Calculated properties

We ran r2SCANh on Na3PtO4 (P2/c) and found that its maximum atomic magnetic moment μ_max is 0.32 μ_B, its Js is 0.00 T and its energy advantage of parallel spin alignment over the best alternative arrangement is -2 meV per magnetic atom.

We ran r2SCAN+rVV10 on monoclinic vanadium tetrafluoride (VF4) (P21/c) and found that its maximum atomic magnetic moment μ_max is 0.74 μ_B, its Js is 0.00 T and its energy advantage of parallel spin alignment over the best alternative arrangement is -7 meV per magnetic atom.

We ran r²SCAN on orthorhombic Ti2Sc3Ge3 (Cmcm) (remark: the magnetic order is undecided) and found that its maximum atomic magnetic moment μ_max is 0.63 μ_B, its Js is 0.15 T, its modulus of the electron spin polarization P(EF) is 29 % and its energy advantage of parallel spin alignment over the best alternative arrangement is 1 meV per magnetic atom.

When triclinic Sn3GaMnAg7Te4Se8 (P1) is calculated with r2SCAN+rVV10, the maximum atomic magnetic moment μ_max is 4.27 μ_B, the Js is 0.00 T and the energy advantage of parallel spin alignment over the best alternative arrangement is -4 meV per magnetic atom.

We ran r²SCAN on full-Heusler SnTiCo2 and found that its maximum atomic magnetic moment μ_max is 1.25 μ_B, its Js is 0.42 T, its modulus of the electron spin polarization P(EF) is 100 % and its energy advantage of parallel spin alignment over the best alternative arrangement is 123 meV per magnetic atom. When it is measured, the ordered moment is 1.03 μB (for Co, Moment per Co) and the saturation moment per atom is 0.482 μB (L2_1).

We ran r²SCAN on cubic Pt26Rh6C (Pm-3m) and found that its maximum atomic magnetic moment μ_max is 0.68 μ_B, its Js is 0.32 T, its modulus of the electron spin polarization P(EF) is 12 % and its energy advantage of parallel spin alignment over the best alternative arrangement is 11 meV per magnetic atom.

We ran r²SCAN on monoclinic NbCuCa2O6 (P21/c) and found that its maximum atomic magnetic moment μ_max is 1.01 μ_B, its Js is 0.00 T and its energy advantage of parallel spin alignment over the best alternative arrangement is -55.5 meV per magnetic atom.

When tetragonal AuTi2C (P4/nmm) is calculated with r²SCAN, the maximum atomic magnetic moment μ_max is 0.27 μ_B, the Js is 0.00 T, the modulus of the electron spin polarization P(EF) is 0.00 % and the energy advantage of parallel spin alignment over the best alternative arrangement is -13 meV per magnetic atom.

When Fe6Sn2B (P-62m) is calculated with r²SCAN, the maximum atomic magnetic moment μ_max is 2.48 μ_B, the Js is 1.38 T, the modulus of the electron spin polarization P(EF) is 53 % and the energy advantage of parallel spin alignment over the best alternative arrangement is 8 meV per magnetic atom.

We ran PBEsol on monoclinic In2Ag3Mn (Pm) and found that its maximum atomic magnetic moment μ_max is 3.84 μ_B, its Js is 0.00 T, its modulus of the electron spin polarization P(EF) is 0.00 % and its energy advantage of parallel spin alignment over the best alternative arrangement is -29 meV per magnetic atom.

When monoclinic W8VO25 (P21/m) is calculated with r²SCAN, the maximum atomic magnetic moment μ_max is 0.96 μ_B, the Js is 0.04 T, the modulus of the electron spin polarization P(EF) is 32 % and the energy advantage of parallel spin alignment over the best alternative arrangement is 12 meV per magnetic atom.

When Co2Pd2Pt (Cmcm) is calculated with r²SCAN, the maximum atomic magnetic moment μ_max is 2.26 μ_B, the Js is 0.90 T, the modulus of the electron spin polarization P(EF) is 67 % and the energy advantage of parallel spin alignment over the best alternative arrangement is 9 meV per magnetic atom.

When monoclinic Fe2Mn5 (C2/m) is calculated with r²SCAN, the maximum atomic magnetic moment μ_max is 3.55 μ_B, the Js is 0.00 T, the modulus of the electron spin polarization P(EF) is 0.00 % and the energy advantage of parallel spin alignment over the best alternative arrangement is -99.5 meV per magnetic atom.

We ran r²SCAN on Mn3Ge5 (P-4n2) and found that its maximum atomic magnetic moment μ_max is 2.94 μ_B, its Js is 0.00 T, its modulus of the electron spin polarization P(EF) is 3 % and its energy advantage of parallel spin alignment over the best alternative arrangement is -123 meV per magnetic atom.

When TaMoFeCoSi2 (Pmn21) is calculated with r2SCAN+rVV10, the maximum atomic magnetic moment μ_max is 0.93 μ_B, the Js is 0.00 T, the modulus of the electron spin polarization P(EF) is 0.00 % and the energy advantage of parallel spin alignment over the best alternative arrangement is -16 meV per magnetic atom.

When monoclinic SnCa36N12Te17 (C2) is calculated with r²SCAN, the maximum atomic magnetic moment μ_max is 0.66 μ_B, the Js is 0.00 T and the energy advantage of parallel spin alignment over the best alternative arrangement is -3 meV per magnetic atom.

We ran r²SCAN on CeIn5(BO3)6 (P-3) (remark: the magnetic order is undecided) and found that its maximum atomic magnetic moment μ_max is 0.96 μ_B, its Js is 0.04 T and its energy advantage of parallel spin alignment over the best alternative arrangement is 0.0 meV per magnetic atom.

When monoclinic trivanadium heptoxide (V3O7) (P21/c) is calculated with r2SCAN+D4 (remark: the magnetic order is undecided), the maximum atomic magnetic moment μ_max is 0.52 μ_B, the Js is 0.08 T and the energy advantage of parallel spin alignment over the best alternative arrangement is 0.0 meV per magnetic atom.

When triclinic Ti23CrO48 (P1) is calculated with r2SCAN+U (remark: the magnetic order is undecided), the maximum atomic magnetic moment μ_max is 1.65 μ_B, the Js is 0.03 T and the energy advantage of parallel spin alignment over the best alternative arrangement is 0.0 meV per magnetic atom.

When cubic Ru7Sc4As6 (Im-3m) is calculated with r²SCAN (remark: the magnetic order is undecided), the maximum atomic magnetic moment μ_max is 0.10 μ_B, the Js is 0.03 T, the modulus of the electron spin polarization P(EF) is 26 % and the energy advantage of parallel spin alignment over the best alternative arrangement is 0.0 meV per magnetic atom.

We ran r2SCAN+rVV10 on hexagonal ZnY5Sb3 (P63/mcm) and found that its maximum atomic magnetic moment μ_max is 0.33 μ_B, its Js is 0.12 T and its modulus of the electron spin polarization P(EF) is 1 %.

When triclinic OsMg6Te35O78 (P1) is calculated with r²SCAN (remark: the magnetic order is undecided), the maximum atomic magnetic moment μ_max is 0.87 μ_B and the Js is 0.01 T.

When tetragonal Mo5Ba4TlO20 (I41/a) is calculated with r2SCAN+U, the maximum atomic magnetic moment μ_max is 0.27 μ_B, the Js is 0.00 T and the energy advantage of parallel spin alignment over the best alternative arrangement is -12 meV per magnetic atom.

When Ti4CuAu3 (Pmm2) is calculated with PBEsol, the maximum atomic magnetic moment μ_max is 0.55 μ_B, the Js is 0.00 T, the modulus of the electron spin polarization P(EF) is 0.00 % and the energy advantage of parallel spin alignment over the best alternative arrangement is -15 meV per magnetic atom.